Simulation summary

Within DFT (PBEsol), Al2Mn7 (P-3m1) (remark: doubtful) is found to have a mean density of states in a window of roughly ±0.2 eV centred on EF of 1.014 states/eV per atom, a spin polarization ratio near the Fermi energy of 79.16 %, a Hill-averaged shear modulus GH of 108.0 GPa, an E_VRH of 270.5 GPa, a C11 of 339.4 GPa and a C12 of 99.80 GPa.
CuMnCo2Sc2Ge4 (C222) was studied in DFT (PBEsol), where its mean density of states in a window of roughly ±0.2 eV centred on EF equals 0.598 states/eV per atom, its spin polarization ratio near the Fermi energy equals -1.75 %, its Hill-averaged shear modulus GH equals 52.87 GPa, its E_VRH equals 140.6 GPa, its largest local magnetic moment (spin contribution) equals 1.992 Bohr magnetons and its Poisson's ratio from the Hill-averaged bulk and shear moduli equals 0.330.
FeCo2 (C2/c) was studied in PBEsol+SOC, where its mean density of states in a window of roughly ±0.2 eV centred on EF equals 1.099 states/eV per atom, its largest local magnetic moment (spin contribution) equals 2.470 Bohr magnetons and its maximum absolute local orbital moment equals 0.075 Bohr magnetons.
Within BLYP, Hf3VN4 (Pmmm) is found to have a mean density of states in a window of roughly ±0.2 eV centred on EF of 0.524 states/eV per atom and a largest local magnetic moment (spin contribution) of 0.000 Bohr magnetons.
dinickel boride (P-62m) was studied in AM05, where its mean density of states in a window of roughly ±0.2 eV centred on EF equals 0.645 states/eV per atom.
SnAlAg (F-43m) (constrained to the PtAlSn lattice) was studied in r2SCAN+rVV10, where its mean density of states in a window of roughly ±0.2 eV centred on EF equals 0.259 states/eV per atom, its mean magnitude of the group velocity on the Fermi surface equals 11.14 10⁵ m/s, its direction-averaged ωp equals 6.689 eV and its mean ρ0 × λ over crystal directions equals 13.08 10⁻¹⁶ Ω m².
PdNi5 (R32) was studied in AM05, where its mean density of states in a window of roughly ±0.2 eV centred on EF equals 1.971 states/eV per atom, its spin polarization ratio near the Fermi energy equals -83.47 % and its largest local magnetic moment (spin contribution) equals 0.683 Bohr magnetons.
Within rVV10, Pt3SeS3Te2 (P3m1) (-2.4% equibiaxial strain in (0001)) is found to have a mean density of states in a window of roughly ±0.2 eV centred on EF of 0.338 states/eV per atom, an E_strained − E_unstrained of 11.65 meV/atom and a direction-averaged in-plane stress σip (positive for tension) of -3.569 GPa.
CoIrRuNb (Pmmm) was studied in vdW-DF3-opt2, where its mean density of states in a window of roughly ±0.2 eV centred on EF equals 0.856 states/eV per atom and its mean magnitude of the group velocity on the Fermi surface equals 4.109 10⁵ m/s.
AlAu6Zr (P4/mmm) was studied in DFT (PBEsol), where its mean density of states in a window of roughly ±0.2 eV centred on EF equals 0.575 states/eV per atom.
Within r2SCAN meta-GGA, FeGe2 (I4/mcm) (at 9 GPa) is found to have a mean density of states in a window of roughly ±0.2 eV centred on EF of 0.334 states/eV per atom, a spin polarization ratio near the Fermi energy of -3.28 % and a largest local magnetic moment (spin contribution) of 1.655 Bohr magnetons. In the lab, FeGe2 (I4/mcm) at ambient pressure shows an ordered moment of 1.2 μB (for Fe).
AgTi2 (I4/mmm) (-1.5% strain applied along the [001] axis) was studied in AM05, where its mean density of states in a window of roughly ±0.2 eV centred on EF equals 0.685 states/eV per atom and its mean magnitude of the group velocity on the Fermi surface equals 3.307 10⁵ m/s.